Ag₂HgSiTe₃Se (P1, #1)
functional: HSE06
theoretical least direct gap: 1.58 eV

InPS4 (I-4)
functional: HSE06
theoretical least direct gap: 3.68 eV
theoretical band gap with spin-orbit coupling: 3.58 eV
density: 2.98 g/cm³
energy above competing phases: -16 meV/atom
expt.: band gap = 3.44 eV, density = 3.177 g/cm³ (tetragonal, calculated from X-ray cell)

Y₃GaO₆ (Cmc2₁, #36)
functional: HSE06
theoretical least direct gap: 5.60 eV
density: 5.44 g/cm³
energy above competing phases: 6 meV/atom
expt.: band gap = 5.49 eV (powder, UV-visible absorption)

Mn3Fe3(PO4)4 (P-1)
functional: HSE06
theoretical least direct gap: 3.63 eV

Ca2BiO2(AsO4) (Cmc21)
functional: HSE06
theoretical least direct gap: 4.59 eV
theoretical band gap with spin-orbit coupling: 4.19 eV
density: 5.13 g/cm³
energy above competing phases: -26 meV/atom

CuGaTeS (I2₁2₁2₁, #24)
functional: HSE06
theoretical least direct gap: 1.36 eV

LiScSiO₄ (Pnma, #62)
functional: HSE06
theoretical least direct gap: 6.69 eV

A-site-ordered perovskite LaCu₃Cr₄O₁₂
functional: r2SCAN+U
theoretical least direct gap: 0.79 eV

K3B5O8(OH)2 (C2)
functional: r2SCANh
theoretical least direct gap: 5.96 eV
density: 2.37 g/cm³
energy above competing phases: 28 meV/atom

Y₂HfO₅ (Cmcm, #63)
functional: HSE06
theoretical least direct gap: 5.95 eV

InPO4 (Pnma)
functional: HSE06
theoretical least direct gap: 5.05 eV
theoretical band gap with spin-orbit coupling: 4.88 eV
density: 4.64 g/cm³
energy above competing phases: -47 meV/atom
expt.: InPO4 (Cmcm): band gap = 3.8 eV; InPO4 (orthorhombic, Cmcm): density = 4.9 g/cm³ (298 K)

Ba₂BiInSe₅ (Cmc2₁, #36)
functional: HSE06
theoretical least direct gap: 2.09 eV

AlGeSe (R-3m)
functional: HSE06
theoretical least direct gap: 1.41 eV
theoretical band gap with spin-orbit coupling: 1.30 eV

Sb2SiTe4 (R-3m)
functional: HSE06
theoretical least direct gap: 0.24 eV

HgZnS2 (R3m)
functional: HSE06
theoretical least direct gap: 1.39 eV

BaSr₂O₃ (Immm, #71)
functional: HSE06
theoretical least direct gap: 3.95 eV